Calculated properties

As2TeSeBr2 (Pm, No. 6), Pm order with 62% unlike pairs; HSE06+D3(BJ); theoretical Eg 1.33 eV
Mg3CdHf4Co6 (Pm, No. 6); MS1 (remark: doubtful: it includes the strain energy of another functional's geometry); enthalpy of formation -0.03 eV atom⁻¹
Pb4N2HCl (R-3m); GGA-PBEsol; enthalpy of formation 0.18 eV atom⁻¹
Cs3Cu2I (P4/mmm, No. 123); GGA-PBEsol; volume 40.2 Å³ per atom
K2I3Br (C2/m); GGA-PBEsol; enthalpy of formation -1.16 eV atom⁻¹
NiO (Pm-3m); N12-SX (remark: not the ground state); maximum spin magnetic moment on a single atom 1.511 μB [lab value: NiO (Fm-3m): ordered moment 1.93 μB (for Ni)]
La2Ni4ZnGa3 (P-4m2), +1.2% uniaxial strain along [110]; r²SCAN; volume 17.3 Å³ per atom
VNiSi3 (Cmmm, No. 65); PBEsol+SOC; net spin moment 0.25 μ_B/atom
Mg2ZnAl (Amm2); SOGGA; DOS near EF (about ±0.2 eV) 0.385 states/eV per atom; avg. Fermi velocity vF 9.148 10⁵ m/s; G_Hill 26.63 GPa; modulus of elasticity (Hill average) 69.06 GPa; energy difference ΔE with respect to the P63/mmc phase -65.28 meV atom⁻¹; Poisson's ratio (Voigt–Reuss–Hill average) 0.296
C2H6N10O2 (P-1), at 6 GPa; vdW-DF3-opt2; volume 7.5 Å³ per atom [lab value: C2H6N10O2 (P-1) at ambient pressure: volume 8.73 Å³/atom (153 K, diffraction)]
Nb2Fe3Al (P4/mmm, No. 123); LDA; theoretical Eg 0.00 eV
Pb6STe5 (C2/m, No. 12), +2% biaxial strain in the (010) plane, other dimensions held; GFN1-xTB (tight binding); E(ε) − E(0) 15.11 meV atom⁻¹; direction-averaged in-plane stress σip (positive for tension) 4.051 GPa
C6H12O6Re2S2 (P-1, No. 2); HSE (remark: doubtful); average electron effective mass 4.82 mₑ
PdAg2Se (Cmcm, No. 63); r²SCAN; unit cell dimension a 8.158 angstrom; length of lattice vector b 6.230 angstrom; lattice parameter c 5.841 angstrom; mass density 8.976 g/cm^3; average nearest-neighbor distance ⟨dNN⟩ 2.552 angstrom; minimum first-shell coordination distance d_min of Pd 2.436 angstrom
Na5AuAs2 (R-3m, No. 166); MACE-MPA-0 (machine-learned potential) (remark: without LO-TO splitting); ω_max(Γ) 200 cm⁻¹
PbTi3O7 (P21/m), -2% uniaxial strain along [100]; GGA-PBEsol; E(ε) − E(0) 2.837 meV atom⁻¹; uniaxial stress σ (positive in tension) -3.691 GPa
Cs2MgCoAg2S4 (C222, No. 21); SevenNet-0+D3(BJ) (machine-learned potential); enthalpy of formation -0.80 eV atom⁻¹
PbMgSn2SeS3 (Cm, No. 8), on the lattice of PbCdSn2SeS3; GGA-PBEsol; theoretical minimum direct band gap 0.755 eV
carbon ditelluride (Pbcn, No. 60), at 2 GPa; r2SCAN+rVV10; mass density 5.150 g/cm^3; average nearest-neighbor distance ⟨dNN⟩ 1.907 angstrom; shortest distance between tellurium and a neighbouring atom 1.907 angstrom
MgCdGe (F-43m, No. 216), +0.75% uniaxial strain along [111]; MS0; volume 22.0 Å³ per atom
Ca2Si3O8 (C2/m, No. 12), -0.5% biaxial strain in the (001) plane; GLLB-SC; theoretical minimum direct band gap 8.559 eV
Ta4Mo (R-3m, No. 166); SG4; DOS near EF (about ±0.2 eV) 1.059 states/eV per atom; G_Hill 77.37 GPa; modulus of elasticity (Hill average) 207.9 GPa; c11 318.2 GPa; c12 179.6 GPa; c13 164.0 GPa
HfZrCuNiSn4 (Pmm2, No. 25), on the lattice of HfZrCuAgSn4; r²SCAN; average nearest-neighbor distance ⟨dNN⟩ 2.792 angstrom; average Ni-site bond length (12 nearest neighbors) 2.891 angstrom
CsCrO2 (Fd-3m, No. 227); r²SCAN; DOS near EF (about ±0.2 eV) 0.510 states/eV per atom; spin polarization near the Fermi level 100 %; maximum spin magnetic moment on a single atom 2.482 μB